Simulation summary

compound & symmetry & functional & V/N [Å3/atom] & experimental value \\
\hline
Nb$_3$TaLi$_4$O$_{12}$ & R3 & DFT-PBEsol & 10.5 & - \\
PtHfS$_4$ & P2/m & PBE+D3(BJ) & 19.8 & - \\
Cd4ZnSe3S2 & Cm & Stillinger-Weber (force field) & 25.4 & - \\
c-BN & - & DFT-PBEsol & 5.9 & volume 5.91 Å³/atom (diffraction) \\
Al$_3$Rh$_2$Ir & C2/m & DFT-PBEsol & 13.2 & - \\
Al$_2$ZnSe$_4$ & I-4 & PET-OMat-S+D3(BJ) (machine-learned potential) & 23.6 & volume 23.58 Å³/atom (diffraction) \\
Ca2Cd2SbAsI2 & Fmm2 & PET-OMat-S+D3(BJ) (machine-learned potential) & 39.6 & - \\
fluorite CaF$_2$ & - & DFT-PBEsol & 13.3 & volume 13.59 Å³/atom (diffraction) \\